Calculated properties

Calculations on In3GaSe3S [#156] (under biaxial strain of -1% in the (0001) plane) with DFT-HSE06 yield a calculated band gap of 1.44 eV. Calculations on CaCdBr4 [#12] with PBEsol+D3 yield a calculated band gap of 3.21 eV. With DFT (LDA), we obtain for Au2CoIn [#156] a calculated band gap of 0.00 eV. With DFT-HSE06, we obtain for VAsF [#65] (remark: not the ground state) a calculated band gap of 0.00 eV. Experiment gives NaBiS2 (alloy, Fm-3m) a band gap of 1.4 eV (nanostructure, optical absorption). With GLLB-SC, we obtain for NaBiS2 [I41/amd] (+2.4% uniaxial strain along [100]) a calculated band gap of 1.44 eV. Calculations on SnSi2CGe2 [#156] (under biaxial strain of +2% in the (0001) plane) with DFT-PBEsol yield a calculated band gap of 0.00 eV. When NiO (R-3m) is measured, the band gap is 4.0 eV (powder, O K-edge x-ray emission and absorption). With r2SCANh, we obtain for NiO [#166] a calculated band gap of 3.96 eV. When unstrained TiN (rock-salt (B1), Fm-3m) is measured, the band gap is 0 eV (a metal, no gap). Calculations on rocksalt TiN [#225] (-1% uniaxial strain parallel to [001]) with rSCAN yield a calculated band gap of 0.00 eV. With DFT-PBEsol, we obtain for GaGe [P63/mmc] a calculated band gap of 0.00 eV. Calculations on In2SeS [#11] with HSE06@PBE yield a calculated band gap of 1.27 eV. Calculations on cubic perovskite RbCoF3 with DFT (LDA) yield a calculated band gap of 0.00 eV. In experiments on Mo2S3Se (alloy, P63/mmc), the optical gap is 1.79 eV (1 layer, photoluminescence). Calculations on Mo2S3Se [#164] (+1.5% [1-100]/[11-20] shear strain) with vdW-DF-C09 yield a calculated band gap of 0.55 eV.